| Crystal | Symmetry | Case | Functional | Calculated smallest direct gap [eV] | measured |
|---|---|---|---|---|---|
| SnZrPb₂O₆ | P4/mmm, tetragonal | - | HSE06@PBE | 3.567 | - |
| Pb₂CO₃Br₂ | P4/mbm, tetragonal | at a pressure of 2.5 GPa | HSE06@PBE | 3.714 | - |
| α-germanium monoselenide | - | - | HSE06@PBE | 1.460 | smallest direct gap = 1.15 eV (single crystal, room-temperature absorption) |
| AlB₇N₈ | P6̄m2, hexagonal | - | GFN1-xTB (tight binding) | 2.317 | - |
| NaKH₂O₂ | Pm, monoclinic | in the RbNaH₂O₂ lattice | HSE06@PBE | 4.369 | - |
| SnSSe | - | ultrathin sheet, uniaxial ΔL/L_0 = +1.5% along the in-plane direction orthogonal to a shortest lattice vector | MS2 | 1.269 | - |
| GaScYN₃ | P3m1, trigonal | - | DFT (PBE) | 1.830 | - |
| hexagonal lanthana | - | - | DFT (PBEsol) | 3.871 | La2O3 (C-form, Ia-3): optical gap = 5.6 eV (film, onset of strong absorption, UV absorption edge) |
| AlGaYN₃ | Cm, monoclinic | -1.5% strain applied along the [001] axis | HSE06@PBE | 3.657 | - |
| SnSiC2 | P-4m2 | - | DFT (PBEsol) | 1.964 | - |
| Cd₆S₂SeTe₃ | Cm, monoclinic | +1% biaxial strain parallel to (001) | PBE+D3 | 0.629 | - |
| K₃Cs₃O₂Br₂ | Fmmm, orthorhombic | in the Cs₃Rb₃O₂Br₂ lattice | DFT (PBE) | 0.287 | - |
| BaPbHf2O6 | P4/mmm | -1% biaxial strain in the (001) plane | DFT (PBE) | 3.707 | - |
| ZrSc₂SrO₆ | I4̄2m, tetragonal | - | DFT (PBEsol) | 2.832 | - |
| InGaPAs | P3m1 | - | PBE+SOC | 0.299 | - |
| Ba2SnTiO6 | P4/mmm | -1% biaxial strain in the (001) plane | HSE06 hybrid DFT | 3.462 | - |
| SnGeO₄ | Cmmm, orthorhombic | - | RPBE | 1.076 | - |
| hexagonal boron nitride | - | -2% biaxial strain parallel to (0001) | HSE06@PBE | 5.031 | BN (hexagonal (layered), P63/mmc): smallest direct gap = 6.42 eV (film, 300 K, photocurrent excitation spectroscopy) |
| AgCuCl2 | P3m1 | - | DFT (PBEsol) | 0.233 | - |
| Al₃B₃N₅P | P3m1, trigonal | - | HSE06 hybrid DFT | 0.643 | - |
| rock-salt KCl | Fm-3m | - | GW (G0W0 from PBE) | 8.182 | band gap = 8.5 eV |
| Zn₂MgO₃ | P3m1, trigonal | ordered P3m1 structure with 17% unlike-atom pairs | HSE06@PBE | 2.997 | Zn2MgO3 (alloy, P63mc): band gap = 3.99 eV (film, optical transmission) |
| tungsten triselenide | P4/ncc, tetragonal | -1% biaxial strain parallel to (001) | HSE06 hybrid DFT | 0.728 | - |
| Pd2TeSeS2 | Pc | - | HSE06 hybrid DFT | 1.663 | - |
| ZnPb₂F₆ | I4/mmm, tetragonal | at a pressure of 5 GPa | DFT-LDA | 4.139 | - |
| Sc2InAlO6 | R3 | +2% biaxial strain in the (0001) plane, other dimensions held | DFT (PBE) | 3.104 | - |
| 3C-gallium(III) phosphide | - | - | PBE0@PBE | 3.704 | smallest direct gap = 2.78 eV (E0 end point of the alloy series) |
| Cd₄SSe₂Te | P3m1, trigonal | -1% biaxial strain parallel to (0001) | HSE06 hybrid DFT | 0.583 | - |
| PTO | Amm2, orthorhombic | - | DFT (PBEsol) | 2.494 | - |
| TiHfSrBaO₆ | Pmmm, orthorhombic | +2% biaxial strain parallel to (100) | DFT (PBEsol) | 2.440 | - |
| Al₂MgS₂Se₂ | I4₁md, tetragonal | under biaxial strain of +3.6% in the (001) plane, other dimensions fixed | DFT (PBE) | 1.816 | - |
| Y₂F₃Cl₃ | P6̄m2, hexagonal | - | HSE06 hybrid DFT | 5.747 | - |